ordered Ge0.4Si0.6 in C2/m
functional: Tersoff (force field)
atomic volume: 21.0 A^3/atom

YScAl4N6 in Cm
functional: PBEsol
ΔHf: -1.54 eV/atom

AgGaAsCl in I212121
functional: PBE
remark: doubtful
hole eff. mass (directional harmonic avg.): 0.446 m₀

Pb2MgBr6 in P-3m1
functional: HSE06@PBE
calculated bandgap energy: 3.66 eV

LaInO3 in R-3c
functional: PBEsol
atomic volume: 13.9 A^3/atom
lab value: LaInO3 (Pnma): volume = 13.97 Å³/atom (295 K, diffraction)

Sr2HfPbO6 in P4/mmm
functional: HSE06@PBE
calculated bandgap energy: 1.67 eV

LiMn2PbF9 in C2/c
functional: r2SCAN
net magnetic moment μ: 0.61 μ_B/atom

HfWO5 in I4mm
functional: PW91
remark: doubtful
electron effective mass m*: 0.44 m₀

NbZr2TiO8 in P-4m2
functional: r2SCAN
net magnetic moment μ: 0.04 μ_B/atom

Ta3W2C5 in R-3m, ε_biax = +3% in the (0001) plane
functional: r2SCAN
out-of-plane strain normal to (0001): -2.231 %

HfZrO4 in P21/c
functional: PBE
volumetric mass density: 7.172 g/cm³
average nearest-neighbor distance: 2.099 Å
a: 5.859 Å
b lattice parameter: 4.880 Å
lattice parameter c: 5.858 Å
∠(a, c) of the conventional cell: 112.7 deg

CrTe2, 2D sheet, uniaxial strain εxx = -1.6%, x ∥ shortest lattice vector
functional: PBEsol
E_vac − EF: 5.04 eV